## monoclinic chromous sulfide
r2SCAN+rVV10 results
spin magnetic moment of Cr: 3.29 μ_B
expt.: ordered moment = 3.4 μB (for Cr, 77 K)

## B1 chromium(III) nitride
SCAN results
spin magnetic moment of Cr: 2.30 μ_B
expt.: ordered moment = 2.4 μB (for Cr, in the orthorhombic phase below the Néel point, by neutron diffraction)

## spinel magnesium chromite
revPBE results
spin magnetic moment of Cr: 2.38 μ_B
expt.: ordered moment = 2.2 μB (spinel, for Cr)

## Sc3CrO6 (R-3, #148)
r2SCAN+D4 results
spin magnetic moment of Cr: 2.42 μ_B

## mercury chromium selenide (Fd-3m, #227)
DFT (PBE) results
spin magnetic moment of Cr: 2.85 μ_B
expt.: ordered moment = 3 μB (for Cr, 2 K, saturation magnetization per Cr ion)

## Sr3Cr2O8 (R-3m, #166)
B3LYP results
spin magnetic moment of Cr: 0.74 μ_B

## A15 Cr3Ir
vdW-DF-cx results
spin magnetic moment of Cr: 0.69 μ_B

## A15 trichromium silicide
optB86b-vdW results
spin magnetic moment of Cr: 0.00 μ_B

## Cr (Im-3m)
B3LYP results
spin magnetic moment of Cr: 3.09 μ_B
expt.: ordered moment = 0.4 μB (for Cr, bulk)

## chromium gallium carbide (P6_3/mmc, #194)
DFT (LDA) results
spin magnetic moment of Cr: 0.00 μ_B

## monoclinic chromic chloride
DFT (r2SCAN) results
spin magnetic moment of Cr: 2.72 μ_B
expt.: CrCl3 (R-3): ordered moment = 2.86 μB (single crystal, for Cr, 5.5 K, single-crystal neutron diffraction)

## eskolaite (chromium sesquioxide)
vdW-DF-cx results
spin magnetic moment of Cr: 2.17 μ_B
expt.: ordered moment = 2.8 μB (for Cr, 4.2 K)

## orthorhombic trichromium dicarbide
rev-vdW-DF2 results
spin magnetic moment of Cr: 0.00 μ_B
spin magnetic moment of C: 0.00 μ_B

## C15 ZrCr2 (Fd-3m)
PBE+D3 results
spin magnetic moment of Cr: 0.00 μ_B

## K3Cr2P3S12 (P2_1/c, #14)
DFT (PBEsol) results
spin magnetic moment of Cr: 2.55 μ_B